DFT results

Q: What does PBE0 give for Ca3AsSb [Pm-3m]?
A: The calculated bandgap is 1.65 eV.

Task: estimate the DFT (r2SCAN) result for GeSnO₄ [P321].
Answer: calculated bandgap 2.91 eV

Task: estimate the WC result for K₄PbCTe [R3m].
Answer: calculated bandgap 1.02 eV

Task: estimate the HSE06@PBE result for InGa₃S₄ [P3m1] (+2% (0001) biaxial strain, out-of-plane dimension fixed).
Answer: calculated bandgap 1.82 eV

Q: What does LDA (VWN) give for SnO [Pmn21] (at 2 GPa)?
A: The calculated bandgap is 1.23 eV.
In the lab, SnO (P4/nmm) at ambient pressure shows a band gap of 0.7 eV.

Task: estimate the B3PW91 result for K₄AgAuSbAs [Cm] (+1.5% (001) biaxial strain, out-of-plane dimension fixed).
Answer: calculated bandgap 2.00 eV

Q: What does DFT (PBE) give for MgCuF₄ [Cmmm] (keeping the MgMnF₄ lattice)?
A: The calculated bandgap is 0.00 eV.

Task: estimate the DFT (PBE) result for beta-SnS (biaxially strained by -1% in the (100) plane).
Answer: calculated bandgap 0.24 eV
In experiments on unstrained SnS (orthorhombic layered, Pnma), the band gap is 1.15 eV (80 K, optical absorption).

Task: estimate the DFT (LDA) result for Au₃CdSn [P3m1] (strained +3.6% in shear between [11-20] and [0001]).
Answer: calculated bandgap 0.00 eV

Task: estimate the revPBE result for a sheet of SnSe (-1% in-plane biaxial strain).
Answer: calculated bandgap 0.99 eV

Q: What does hybrid DFT (HSE06) give for a sheet of BiSbTe3?
A: The calculated bandgap is 1.16 eV.

Q: What does DFT (PBEsol) give for spinel Ni₃S₄ (biaxially strained by -1.6% in the (001) plane)?
A: The calculated bandgap is 0.00 eV.